ordered Mg0.4Cd0.6Te [I-4m2, tetragonal], (100) surface, thickness t = 9.2 Å | PBEsol+D3(BJ) | theoretical band gap 1.93 eV; vs experimental value: Mg0.4Cd0.6Te (alloy, F-43m): band gap 2.35 eV (film, 5 K)
BaHAt [P4/nmm, tetragonal], (100) surface, thickness t = 9.4 Å | HSE06 | theoretical band gap 3.67 eV
Bi3SbGa2Te9 [Cm, monoclinic], 2D form, 2 ML | HSE03 | theoretical band gap 0.54 eV
HfZr5P2As2 [Cm] | HISS | theoretical band gap 0.00 eV
ordered CdTe0.25Se0.5S0.25 [Pm, monoclinic] | M08-HX | theoretical band gap 3.54 eV
MgHfPtPd [F-43m] | HSE06 | theoretical band gap 0.00 eV
V2PtSe6 [C2/m, monoclinic], 2D form, 2 ML | r²SCAN+D3(BJ) | theoretical band gap 0.00 eV
Pd2Cu7 [P-31m], (11-20) surface, 4.5 Å film | HISS | theoretical band gap 0.00 eV